Simulation summary

We ran r2SCAN+SOC on the (110) surface of PtAu4Ag in Cmc21 (8.4 Å film) and found that its calculated band gap is 0.00 eV.

We ran r²SCAN on AgGaSe2O8 in C2/m and found that its bulk modulus is 51 GPa.

When CuFeCoSnGe in Pmma is calculated with PBEsol+SOC, the total magnetic moment per atom is 0.25 μB/atom.

When Co2Pt(100) in C2/m (film thickness 15.4 Å) is calculated with r²SCAN, the total magnetic moment per atom is 1.47 μB/atom.

We ran GGA-PBEsol on SrIn2I4 in C2/m and found that its lowest Γ-point phonon frequency excluding acoustic modes (imaginary reported as negative) is 26.93 1/cm.

When NbIr2(001) in I4_1/amd (film thickness 12.0 Å) is calculated with GGA-PBEsol, the calculated band gap is 0.00 eV.

We ran r2SCAN+SOC on the (110) surface of TaMoN in P4/nmm (10.8 Å film) and found that its calculated band gap is 0.00 eV.

When Mg2C3 (C2/m) is measured, a = 4.831, b = 4.7 Å (synchrotron powder X-ray diffraction, on the paper's own axes). When dimagnesium tricarbide in C2/m is calculated with HSE, the a-axis lattice constant is 4.782 Å, the lattice constant b is 4.665 Å, the c-axis lattice parameter is 5.010 Å and the lattice angle β of the conventional cell is 104.5 degrees.

We ran HSE on YSc2Te4 in C2/m and found that its calculated band gap is 0.00 eV.

When a (111)-oriented slab of Ti3Te (roughly 7 Å in thickness, outermost Ti sites occupied by Zr) is calculated with PBEsol+DMFT, the largest lasting magnetic moment of any d shell in the paramagnetic regime is 0.294 μB and the maximum equal-time d-shell moment is 1.638 μB.

We ran r2SCAN+SOC on the neutral Ta vacancy (V_{Ta}) in ZrTaIr6 in P4/mmm (supercell of 32 atoms) and found that its DOS near E_F (about ±0.4 eV) is 0.710 states/eV per atom.

When MnCo3B2 in Fmm2 is calculated with MACE-MPA-0 (machine-learned potential) (remark: without LO-TO splitting), the top zone-centre optical mode is 509 1/cm.

When Sr3Ru4Sn4 in I-42m is calculated with r²SCAN, the DOS near E_F (about ±0.4 eV) is 0.651 states/eV per atom.

When Se-site I (I_{Se}) (site 4 of 6) in CaAsSe3 in P1 (1-in-18 replacement) is calculated with HSE (remark: doubtful: the cell, or its vacuum, may be too small for this result), the calculated largest gap near E_F is 0.415 eV.

When a neutral Zn vacancy in Fe2IrZn in Cmmm (32-atom cell) is calculated with BEEF-vdW, the DOS near E_F (about ±0.4 eV) is 0.858 states/eV per atom, the spin polarisation near the Fermi level is -24.34 %, the total magnetization of the cell is 41.24 μB and the largest on-site spin moment is 2.495 μB.

We ran GGA-PBEsol on Hf-site Nb (Nb_{Hf}) in Hf4CuSi in P4/mcc (1-in-16 replacement) and found that its DOS near E_F (about ±0.4 eV) is 0.905 states/eV per atom.

When gadolinium copper oxide(100) in I4/mmm (film thickness 7.7 Å) is calculated with HSE (remark: doubtful: this k-mesh is coarse for a metal), the WF is 4.31 eV.

When YSi (Cmcm) is measured, the density is 4.53 g/cm³ (X-ray). When yttrium monosilicide in P2_1/m is calculated with r²SCAN, the a-axis lattice constant is 4.287 Å, the lattice constant b is 3.840 Å, the c-axis lattice parameter is 5.698 Å, the crystallographic density D_x is 4.470 g/cc, the avg. NN distance r_NN is 2.728 Å and the average bond length from Y to its 7 closest atoms is 3.013 Å.

When ordered Cs0.5Rb0.5Hg in P-1 is calculated with GGA-PBEsol, the DOS near E_F (about ±0.4 eV) is 0.632 states/eV per atom and the E_mix (ref. CsHg and RbHg, both P-1) is 2.209 meV atom⁻¹.

We ran GGA-PBEsol on ruthenium monoboride(10-10) in P6_3/mmc (film thickness 9.8 Å) and found that its WF is 5.20 eV.

We ran vdW-DF3-opt1 on a neutral interstitial F atom (F_{i}) in Sc2In2GaN5 in Immm (30-atom supercell, referenced to the pure elements) (remark: doubtful: it includes the strain energy of another functional's geometry) and found that its E_form is -1.08 eV.

When N-site O (O_{N}) (site 3 of 8) in Sc3InAl4N8 in Pm (with 6.25% oxygen) is calculated with DD-r2SCANH (remark: doubtful: the moment doesn't fit the electron count, so bands are partly filled on this k-mesh), the calculated largest gap near E_F is 2.315 eV, the calculated highest occupied to lowest unoccupied eigenvalue gap is 0.000 eV, the total magnetization of the cell is 0.500 μB and the largest on-site spin moment is 0.146 μB.

We ran r2SCAN+rVV10 on V substituting for Ti in LiNbO3-type ZnTiO3 in R3c (1 in 8) (remark: doubtful: the run may have ended in a false, metastable or unconverged electronic or spin state) and found that its substitution energy E_sub is 2.56 eV.

We ran r²SCAN on La2ScPd4Sb3 in P-4m2 and found that its heat of formation is -1.04 eV/atom.

When a (100) film of BaPtAuBi2 (about 10 Å thick (on the ordered crystal's own axes), with P for the outermost Bi) is calculated with HSE, the WF is 3.70 eV.

We ran r2SCAN+rVV10 on Na5InO4(010) in Pmmn (film thickness 11.4 Å) and found that its ionisation energy is 3.82 eV.

We ran HSE on K3InBr4 in I4/mmm and found that its Hill shear modulus is 7.31 GPa, its polycrystalline Young's modulus (Hill) is 18.86 GPa, its C11 is 33.48 GPa, its C12 is 5.78 GPa, its C13 is 5.95 GPa and its C33 is 33.02 GPa.

We ran r2SCAN+SOC on Sr-site La (La_{Sr}) in SrCoGa5 in P4/mmm (1-in-4 replacement) and found that its DOS near E_F (about ±0.4 eV) is 0.370 states/eV per atom.

In experiments on bulk IrSb2 (P21/c), the band gap is 0.98 eV (polycrystal, from high-temperature transport measurements). When IrSb2(001) in P2_1/c (film thickness 9.1 Å) is calculated with N12-SX, the calculated band gap is 0.00 eV.

When a neutral S-on-Te antisite (S_{Te}) (site 1 of 2) in TeS in P2_12_12_1 (supercell of 32 atoms) is calculated with LDA, the calculated largest gap near E_F is 0.793 eV and the calculated highest occupied to lowest unoccupied eigenvalue gap is 0.793 eV.

When ordered Sr0.2Ca0.8S(110) in C2/m (film thickness 11.4 Å) is calculated with PET-MAD-S 1.6+D3(BJ) (machine-learned potential), the surface energy per unit area is 1.32 J/m2.

We ran optB86b-vdW on Pt2Sn3 in R-3c and found that its DOS near E_F (about ±0.4 eV) is 0.434 states/eV per atom.